Measurements on the (0001) surface of Co (P63/mmc) find a work function of 5.2 eV (single crystal, (0001) face, angle-resolved photoemission). PBEsol predicts that a (0001) slab of hcp Co (4.0 Å thick) has a work function of 5.15 eV. LDA gives an Al_{Sn} center in delta-AuSn (with 25% aluminum) a density of electronic states g(E) within roughly 0.4 eV on either side of the Fermi level of 0.323 states/eV per atom. r2SCAN+D3(BJ) predicts that a 2D form of SrBiS2F in #129 (1L) has a cleavage energy of 0.58 J m-2. PBE gives MgZn3Te4 in #215 (remark: doubtful) a ⟨ε_∞⟩ of 8.059 and a zero-frequency electronic refractive index (directional average) of 2.839. HSE06 gives a Cs_{Ba} center in BaCaTi2O6 in #38 (substitution level 1/4) a computed E_LUMO − E_HOMO of 0.000 eV. HSE06 predicts that a 2D form of MgCdI4 has an IP of 7.06 eV. MACE-MPA-0 (machine-learned potential) predicts that TaVC in #156 has an elastic constant C44 of 77.58 GPa, a Hill-averaged Poisson ratio of 0.318, a longitudinal wave speed c_L in a polycrystal of 5.993 km s⁻¹, a shear sound speed (polycrystalline) of 3.099 km s⁻¹ and a θ_D from elastic constants of 444.0 K. PBEsol predicts that a (10-10) slab of Zr2NbN3 in #164 (8.4 Å thick) has a density of electronic states g(E) within roughly 0.2 eV on either side of the Fermi level of 0.580 states/eV per atom. PBEsol predicts that a (001) slab of diamond cubic Si (H-capped slab of thickness 5.4 Å) has an excess energy per unit surface area vs. the bulk and free H2 molecules of 0.485 J m-2. Experimentally, bulk ZnGeN2 (Pna21) has a band gap of 3.4 eV (direct). BLYP gives the (11-20) surface of ZnGeN2 in R3m (8.1 Å film) a computed energy band gap of 0.43 eV. r2SCAN+rVV10 gives a 2D form of GeSb2Se4 in #160 (1L) a computed energy band gap of 0.27 eV. LDA predicts that the (110) surface of NbP in I41md (4.7 Å film) has a work function of 4.88 eV. PBEsol predicts that a (100) slab of TiNiGe2 in #31 (9.7 Å thick) has a mean nearest-neighbour distance of 2.455 angstrom, a z_max − z_min of the slab's atomic positions of 8.154 angstrom and a smallest interatomic separation of 2.338 angstrom. HSE06@PBE predicts that a (100) slab of GeSiO4 in #31 (5.6 Å thick) has a computed energy band gap of 4.65 eV. Experiment gives SiP2 (Pa-3) a volume of 15.28 Å³/atom (diffraction). PBEsol gives cubic SiP2 an atomic volume of 15.4 Å3/atom. r2SCAN predicts that a N_{O} center (next to 2 Zr) in Pb2ZrTiO6 in #38 (with 8.33% nitrogen) has a total magnetization of the cell of 1 Bohr magnetons and a maximum site-projected spin moment of 0.524 Bohr magnetons. AM05 gives ScAlO3 in #155 (remark: doubtful: it includes the strain energy of another functional's geometry) a formation energy from the elements of -3.25 eV/atom. WC gives CoRu2Al3 in #164 a mixing enthalpy with respect to Pm-3m RuAl and Pm-3m CoAl of -2.623 meV atom⁻¹. PBE gives Ti substituting for Sc in ScZnInO4 in R3m (1 in 4) (remark: doubtful) a total magnetization of the cell of 0.250 Bohr magnetons and a maximum site-projected spin moment of 0.077 Bohr magnetons. MACE-MPA-0 (machine-learned potential) gives InAlBN3 in #8 a bulk modulus of 145 GPa. HSEsol gives Se substituting for S (site 3 of 6) in Cd5ZnS6 in P3m1 (1 in 18) a computed max. energy gap near E_F of 2.056 eV and a computed E_LUMO − E_HOMO of 2.056 eV. As measured, the (111) surface of Cu (Fm-3m) has a work function of 4.86 eV (single crystal, (111) face, photoelectric). PBE predicts that a (111) slab of fcc Cu (12.6 Å thick) has a work function of 4.77 eV. RPBE gives a (110) slab of PbCl2 in #225 (7.3 Å thick) an E_vac − E_CBM of 3.08 eV. HSE06 predicts that a sheet of Bi3SbTe6 in Cm (1 layer) has a computed energy band gap of 1.36 eV. LDA gives a (11-20) slab of Ge5Si2C in #156 (3.8 Å thick) an E_vac − E_CBM of 4.38 eV. PW91 gives a 2D form of GeBi2Te4 in #166 (1L) an IP of 5.23 eV. PET-MAD-S 1.6 (machine-learned potential) gives a (100) slab of ZrVP in #62 (6.6 Å thick) a surface energy of 2.46 J m-2. When InN (P63mc) is measured, the formation enthalpy is -4.2 kcal/mol (298 K). SevenNet-l3i5+D3(BJ) (machine-learned potential) gives wurtzite InN in P63mc a formation energy from the elements of -0.04 eV/atom. r2SCAN predicts that a (11-20) slab of Li5NCl2 in #166 (7.2 Å thick) has a surface energy of 0.51 J m-2. PBE predicts that Ti2Ag in #139 has a density of electronic states g(E) within roughly 0.2 eV on either side of the Fermi level of 0.731 states/eV per atom and an average v_F of 3.274 10⁵ m/s. PBE+D3 predicts that a 2D form of In6Te2Se3S in #8 (2-layer) (remark: doubtful) has an IP of 5.26 eV. PBE gives a (110) slab of ZrTiN2 in #123 (4.5 Å thick) a density of electronic states g(E) within roughly 0.2 eV on either side of the Fermi level of 0.572 states/eV per atom.